Co4BP3 (Pm, #6) was studied in r2SCAN, where its net magnetization equals 0.00 μ_B/atom.
ZnAl2Te4 (Pmm2) was studied in r²SCAN+rVV10, where its cell volume per atom equals 30.7 Å3/atom.
Within r²SCAN+rVV10, K2O2 (Immm) is found to have a cell volume per atom of 18.5 Å3/atom. Measurements on K2O2 (Cmce) find a volume of 19.10 Å³/atom (diffraction).
HClO (P41) was studied in r²SCAN+D4, where its ΔHf equals -0.42 eV per atom.
Within r2SCAN, TlCr(SO4)2 (P-3) is found to have a density of 4.47 g cm⁻³, a signed distance to the hull of all other phases (positive above) of -34 meV atom⁻¹ and an E_coh per atom of 4.51 eV per atom.
Within DD-RSH-CAM with spin-orbit coupling, Tl2SiCl6 (P-3m1, #164) is found to have a calculated DD-RSH-CAM Eg(min. direct) − Eg(fundamental) of 0.61 eV.
Within r²SCAN+rVV10, Cs2Zn(SeO3)2 (R-3m, #166) is found to have a bulk modulus B of 54 GPa.
Within r²SCAN+U, CuCoF6 (P21/c) is found to have a ΔHf of -1.90 eV per atom.
Within HSEsol, Al2TeS2 (R3m) is found to have a cell volume per atom of 22.6 Å3/atom.
Within r2SCAN, RbLa2Pt3As3 (P-6m2) is found to have a cell volume per atom of 24.5 Å3/atom.
BaLu2ThO6 (Pmn2_1, #31) was studied in HSE06, where its net magnetization equals 0.00 μ_B/atom.
MgSn7 (Fm-3m, #225) was studied in PBE, where its cell volume per atom equals 27.2 Å3/atom.
Within r2SCAN, KSbS2 (C2/c, #15) is found to have a density of 3.12 g cm⁻³. When KSbS2 (C2/c) is measured, the density is 3.19 g/cm³ (direct density measurement).
Within diffusion Monte Carlo on cohesion (with LDA's fixed nodes), Sr4As2O (I4/mmm) is found to have a DMC cohesive energy of 4.00 eV per atom.
BaCoS2 (Cmcm, #63) was studied in r2SCAN, where its ΔHf equals -1.46 eV per atom.
Gd2CrO6 (I-42m, #121) was studied in r2SCAN, where its cell volume per atom equals 14.0 Å3/atom.
Cr3Ni2Si (I41/a) was studied in r²SCAN+rVV10, where its cell volume per atom equals 12.4 Å3/atom.
K2Mg(CO3)(HCO3)2·H2O (P1, #1) was studied in PBE0, where its calculated E_gap equals 6.65 eV.
Rb2HgO2 (I4/mmm, #139) was studied in r²SCAN+rVV10, where its density equals 5.67 g cm⁻³, its signed distance to the hull of all other phases (positive above) equals -237 meV atom⁻¹ and its E_coh per atom equals 2.81 eV per atom.
Within r²SCAN+D4, C12N8S2 (C2/m) is found to have a cell volume per atom of 14.4 Å3/atom.
Na2Be2O3 (I2_13, #199) was studied in r2SCAN, where its density equals 2.20 g cm⁻³, its signed distance to the hull of all other phases (positive above) equals 75 meV atom⁻¹ and its E_coh per atom equals 4.87 eV per atom.
Within r²SCAN+U, FeMoO4Br (P4/nmm) is found to have a calculated E_gap of 2.27 eV.
Within HSE06, CaY2ThO6 (P-3m1, #164) is found to have a calculated E_gap of 5.87 eV.
Rb2HgSn (Cmcm) was studied in HSE06, where its calculated minimum vertical gap between the valence and conduction bands equals 0.64 eV.
Cd2AlSbO6 (P2_1/c, #14) was studied in HSE06, where its calculated minimum vertical gap between the valence and conduction bands equals 3.38 eV.
Within HSE06, NaBeP (P4/nmm, #129) is found to have a ΔHf of -0.53 eV per atom.
Within r2SCAN, KAu2 (Fd-3m, #227) is found to have a density of 10.68 g cm⁻³, a signed distance to the hull of all other phases (positive above) of 8 meV atom⁻¹, an E_coh per atom of 2.89 eV per atom and a DOS at EF of 0.28 per eV per atom.
Within r2SCAN, Fe2NiIrPt (Cm, #8) is found to have a net magnetization of 1.62 μ_B/atom.
Within r²SCAN, of the electrons alone, lithium boronitride (C2/m, #12) is found to have a refractive index n of 1.904 and a birefringence Δn of 0.302.
Within r²SCAN+U, NaAgFe2O4 (P-3m1, #164) is found to have a net magnetization of 0.00 μ_B/atom.
NaUO2Br2 (Amm2, #38) was studied in r²SCAN+U, where its calculated minimum vertical gap between the valence and conduction bands equals 2.22 eV.
β-tricalcium dinitride was studied in r2SCAN, where its density equals 2.72 g cm⁻³, its signed distance to the hull of all other phases (positive above) equals 17 meV atom⁻¹ and its E_coh per atom equals 4.10 eV per atom. Experimentally, Ca3N2 (Ia-3) has a density of 2.63 g/cm³ (given as specific gravity).